HSE06+D3(BJ) gives Al2TeS [C2/m] a calculated E_g of 1.5 eV.
PET-OMAD-S (machine-learned potential) gives In4N2AsSb [Pmm2] (remark: without LO-TO splitting) a highest optical phonon frequency at Γ of 422 1/cm.
PBEsol gives Zn4CdS2Te3 [R3m, No. 160] an average electron effective mass of 0.10 m₀.
PBEsol gives YCaSbS [R3m, No. 160] a cell volume per atom of 26 Å³ per atom.
PBEsol gives NaICl [P1] a lowest zone-center optical phonon frequency (negative if imaginary) of 19.87 1/cm, a mean electronic dielectric constant ε_∞ of 3.797 and a direction-averaged n(0) of 1.949.
PBEsol gives PbSr3Se4 [Pmmm, No. 47] an average electron effective mass of 0.20 m₀.
TM gives Mo3GeSi2 [P4/mmm, No. 123] (cell parameters taken from Ru3GeSi2) a density of states within about 0.2 eV of the Fermi energy of 0.938 states/eV per atom.
PBEsol predicts that PdNaCsH2 [R3m, No. 160] has a hole conductivity effective mass (directional harmonic mean) of 2.080 m₀.
PBEsol predicts that NbRuSi [P-6m2] (on the lattice of NbRuGe) has a density of states within about 0.2 eV of the Fermi energy of 0.552 states/eV per atom and a mean Fermi speed of 5.214 10⁵ m/s.
PBEsol predicts that Cd2BeSeTe2 [P3m1, No. 156] has an average electron effective mass of 0.10 m₀.
LDA gives Pt2S2SeTe [Pm, No. 6] (sheared by +0.75% between the [010] and [100] axes) a density of states within about 0.2 eV of the Fermi energy of 0.249 states/eV per atom.
PBEsol+DMFT gives NbCuCo4 [F-43m] a calculated E_g of 0.0 eV.
PBEsol+SOC gives ScCoAl2 [P4/mmm] a density of states within about 0.4 eV of the Fermi energy of 0.748 states/eV per atom.
WC gives Sn2Pb2SSe3 [Pmm2, No. 25] (remark: without LO-TO splitting) a highest optical phonon frequency at Γ of 182 1/cm.
r2SCAN predicts that CsInTe2 [I-4m2] (remark: without LO-TO splitting) has a highest optical phonon frequency at Γ of 181 1/cm.
r2SCAN gives Ni2LiP2 [I4/mmm, No. 139] a lowest zone-center optical phonon frequency (negative if imaginary) of 168.1 1/cm.
PBEsol predicts that GaAlRb2SiGe [Cm, No. 8] has a polycrystalline transverse sound velocity of 2.576 km/s and a Debye temperature derived from elastic moduli of 274.6 K.
HSE06 predicts that Nb3V3AlSn [R3] has a formation enthalpy of -0.2 eV per atom.
EAM (force field) gives γ′-Co3Ta (under biaxial strain of +1.5% in the (001) plane, other dimensions fixed) a lowest zone-center optical phonon frequency (negative if imaginary) of 150.0 1/cm.
LDA (VWN) gives CdNi2Sc3 [P4/mmm, No. 123] a density of states within about 0.2 eV of the Fermi energy of 0.721 states/eV per atom.
MACE-MPA-0 (machine-learned potential) gives Zr3C [R-3c, No. 167] (remark: without LO-TO splitting) a highest optical phonon frequency at Γ of 458 1/cm.
DD-RSH-CAM predicts that Ga4HgP4Se [R3m, No. 160] has a calculated E_g of 1.7 eV.
HSE06 predicts that ZnRuBaGe2 [I-4m2, No. 119] has a K_0 of 55 GPa.
r2SCAN+D3(BJ)-ATM+SOC predicts that Rb2BaThSe4 [P2/m] has a calculated E_g of 2.3 eV.
r2SCAN predicts that IrRuMoO6 [P3m1, No. 156] (biaxial ε_∥ = -1%, (0001) plane) has a lowest zone-center optical phonon frequency (negative if imaginary) of 153.2 1/cm.
PBEsol+D3(BJ) predicts that LiBGeO4 [I-4] has a cell volume per atom of 10 Å³ per atom. In the lab, it shows a volume of 9.99 Å³/atom (diffraction).
TPSS gives W5AlTa4 [P4/mmm, No. 123] a cell volume per atom of 16 Å³ per atom.
SOGGA predicts that Sc2SbTe [R-3m] has an ab-plane ρ × λ of 15.61 10⁻¹⁶ Ω m² and a ρ_0λ along c of 16.57 10⁻¹⁶ Ω m².
r2SCAN predicts that B4N2PAs [P3m1, No. 156] (at a pressure of 12 GPa) (remark: without LO-TO splitting) has a highest optical phonon frequency at Γ of 1034 1/cm.
PET-OMAD-S (machine-learned potential) predicts that AuCa2Sb [I4/mmm, No. 139] has a highest Gamma-point phonon wavenumber of the calculated cell of 219.1 1/cm.
LDA gives AuBS2 [I-42d, No. 122] a formation enthalpy of -0.2 eV per atom.
PBEsol gives Ag2P2O7 [C2/m, No. 12] a K_0 of 74 GPa.